Computed values

HfAsH (P-6m2); QSGW; calculated band gap: 0.4 eV
Ag2SnTe2S (Cmc21); r2SCAN+rVV10; calculated band gap: 0.1 eV
germanium(IV) sulfide (#186); HSE06+D3; calculated band gap: 1.3 eV; vs experiment: GeS2 (amorphous): optical gap = 3.07 eV
hexagonal rhodium monoboride; DFT-r2SCAN; calculated band gap: 0.0 eV
Sn2BeMgP4 (#82); DFT-HSE06; calculated band gap: 1.9 eV
Ta3B2 (P4/mbm); DFT-r2SCAN; calculated band gap: 0.0 eV
Na2MgSn2S6 (C2/m); DFT-HSE06; calculated band gap: 2.6 eV
Ba3NiO4 (R-3); r2SCAN+U; calculated band gap: 2.3 eV
ZnCd4Te5 (#160); DFT-HSE06; calculated band gap: 1.6 eV; vs experiment: Cd0.8Zn0.2Te (alloy, F-43m): optical gap = 1.57 eV (300 K, transmission cut-on energy, optical transmission)
Ba3Al3NbSi2O14 (P321); DFT-HSE06; calculated band gap: 5.5 eV
Mg8ZnN6 (P63/mcm); DD-r2SCANH with spin-orbit coupling; calculated band gap: 2.8 eV
low-temperature monoclinic bismuth(III) phosphate; DFT-HSE06; calculated band gap: 5.3 eV; vs experiment: band gap = 3.92 eV (powder, diffuse reflectance)